orthorhombic Y<sub>2</sub>AgSe in Cmcm by DFT-PBEsol => cell volume per atom 23.6 Å^3/atom
rhombohedral Na<sub>2</sub>SrSnCl<sub>6</sub> in R3, Ca dopant on a Na site (Ca<sub>Na</sub>) (site 1 of 2), 1 of 8 replaced by DFT-r2SCAN => energy of substitution -0.03 eV
hexagonal ZrOsAs in P-62m, (10-10)-oriented surface, 11.3 Å thin film by DFT-r2SCAN => surface energy γ 2.10 J/m²
tetragonal Fe<sub>2</sub>Ni<sub>3</sub>Cu in P4/mmm by PET-OMat-S (machine-learned potential) => cell volume per atom 11.2 Å^3/atom
hexagonal ZrZn<sub>3</sub> in P6<sub>3</sub>/mmc, (0001)-oriented surface, 8.6 Å thin film by HISS => vacuum work function 3.83 eV
Li2CaMgCl6 in R3, Cu substituting for Ca, 1 in 4 by SevenNet-0 (machine-learned potential) => energy of substitution 5.81 eV
Cd3Hg2Te5 in Imm2, (100) surface, 4.6 Å film by DFT-PBEsol => surface energy γ 0.20 J/m²
rhombohedral ordered Sc<sub>0.25</sub>In<sub>0.25</sub>Al<sub>0.5</sub>N in R-3m by r²SCAN+D3(BJ) => formation energy per atom -1.21 eV/atom
trigonal P<sub>2</sub>WO<sub>8</sub> in P-3m1, free-standing 2D crystal, 1-layer slab by TASK => ionization potential (IP) 10.36 eV
3R-AgAlO<sub>2</sub>, Ga dopant on an Al site (Ga<sub>Al</sub>), 1 of 7 replaced by evGW0@r²SCAN => calculated largest energy gap near the Fermi level 2.920 eV, calculated energy separation between the highest filled and lowest empty states 2.920 eV [observed: undoped AgAlO2 (3-layer polytype, R-3m): band gap = 3.2 eV (powder, diffuse reflectance)]
tetragonal MgLaSi<sub>2</sub> in I4<sub>1</sub>/amd, neutral Mg vacancy (V<sub>Mg</sub>), 32 atoms per supercell, pure elements as reference by DFT-HSE06 (remark: doubtful: it includes the strain energy of another functional's geometry) => energy of formation 1.64 eV
BaAg2 in Cmmm, In substituting for Ag, 1 in 16 by DFT (LDA) => D(E) averaged from about 0.4 eV below to about 0.4 eV above E<sub>F</sub> 0.475 states/eV per atom
tetragonal InSn<sub>2</sub> in I4/mmm by MACE-MPA-0 (machine-learned potential) => cell volume per atom 27.6 Å^3/atom
tetragonal CrB in I4<sub>1</sub>/amd, (100)-oriented surface, 4.3 Å thin film by DFT-PBEsol => D(E) averaged from about 0.2 eV below to about 0.2 eV above E<sub>F</sub> 0.880 states/eV per atom, spin polarization P close to the Fermi level 2.24 %, maximum atom-resolved spin moment 1.002 μ_B
monoclinic SnGe<sub>5</sub>Se<sub>3</sub>TeS<sub>2</sub> in Cm by PET-OMat-S (machine-learned potential) => cell volume per atom 24.8 Å^3/atom
MgRhPdGa in F-43m, neutral Rh vacancy, 32-atom cell, from the pure elements by PET-MAD-S 1.6 (machine-learned potential) => energy of formation 1.00 eV